Calculated properties

formula & symmetry & lab value & theory & volume [Å³ per atom] \\
\hline
ScFe2BC & Cmcm & - & r2SCAN meta-GGA & 10.7 \\
ordered Ta$_{0.625}$Nb$_{0.375}$ & P4/mmm, #123 & - & r2SCAN meta-GGA & 18.0 \\
Na3Dy3SnSe8 & R-3m & - & r2SCAN+rVV10 & 26.3 \\
MnPd$_{4}$Pt$_{2}$ & P1, #1 & - & r2SCAN meta-GGA & 15.0 \\
Ca$_{2}$Co$_{3}$Ge$_{5}$ & C2/c, #15 & - & r2SCAN meta-GGA & 16.3 \\
Cu$_3$ScLa & Cmcm & - & r2SCAN meta-GGA & 19.4 \\
C4H8Br2CdO4Pb2 & P-1 & volume 14.27 Å³/atom (293 K, diffraction) & r2SCAN+rVV10 & 13.7 \\
Rb$_{2}$NiMnS$_{4}$ & Fddd, #70 & - & r2SCAN+rVV10 & 25.4 \\
HfZr2Ni2Pd2As4 & Pm & - & r2SCAN meta-GGA & 17.1 \\
LaCo$_{2}$Al & P6$_{3}$/mmc, #194 & - & r2SCAN meta-GGA & 19.8 \\
Ti$_{5}$Rh$_{4}$In & P4/mmm, #123 & - & r2SCAN meta-GGA & 15.7 \\
MnIrPt14 & Amm2 & - & r2SCAN meta-GGA & 15.2 \\